Calculated properties

Within PET-OMAD-S (machine-learned potential), CuNbAl₂ in P4/mmm (remark: without LO-TO splitting) is found to have a maximum zone-center phonon frequency (no LO-TO splitting) of 357 cm-1.
LiH in R3m (-4.5% (0001) biaxial strain) was studied in r²SCAN+D4 (remark: without LO-TO splitting), where its maximum zone-center phonon frequency (no LO-TO splitting) equals 1242 cm-1. In the lab, unstrained LiH (Fm-3m) shows a highest zone-centre phonon of 592 cm⁻¹ (zone-centre TO phonon).
Within r²SCAN+D4, Cs₂SrI₃Cl in Immm (remark: without LO-TO splitting) is found to have a maximum zone-center phonon frequency (no LO-TO splitting) of 252 cm-1.
Within GGA-PBEsol, K₂AgNbO₄ in I4̄ (remark: without LO-TO splitting) is found to have a maximum zone-center phonon frequency (no LO-TO splitting) of 795 cm-1.
MgNb2Ni3 in P4/mmm (-1.6% biaxial strain in the (001) plane) was studied in HSE (remark: without LO-TO splitting), where its maximum zone-center phonon frequency (no LO-TO splitting) equals 289 cm-1.
TeS₂ in R3̄m (-2% (0001) biaxial strain) was studied in PET-OMAD-S+D3(BJ) (machine-learned potential) (remark: doubtful: it relaxed to a cell whose proportions differ from the given one's by over 8%; without LO-TO splitting), where its maximum zone-center phonon frequency (no LO-TO splitting) equals 317 cm-1.
Si3Sb4 in P63/m was studied in DFT-LDA (remark: without LO-TO splitting), where its maximum zone-center phonon frequency (no LO-TO splitting) equals 344 cm-1.
GaAl₂P₂N in Imm2 was studied in r²SCAN (remark: without LO-TO splitting), where its maximum zone-center phonon frequency (no LO-TO splitting) equals 542 cm-1.
Ga₂Se₅ in I4/m was studied in GGA-PBEsol (remark: without LO-TO splitting), where its maximum zone-center phonon frequency (no LO-TO splitting) equals 289 cm-1.
Ca₂PdO₄ in Cmmm was studied in SevenNet-l3i5 (machine-learned potential) (remark: without LO-TO splitting), where its maximum zone-center phonon frequency (no LO-TO splitting) equals 496 cm-1.
PdO2F in C2221 was studied in HSE (remark: without LO-TO splitting), where its maximum zone-center phonon frequency (no LO-TO splitting) equals 1159 cm-1.
Within r²SCAN, CuYGe in P6₃mc (constrained to the CuYSn lattice) (remark: without LO-TO splitting) is found to have a maximum zone-center phonon frequency (no LO-TO splitting) of 186 cm-1.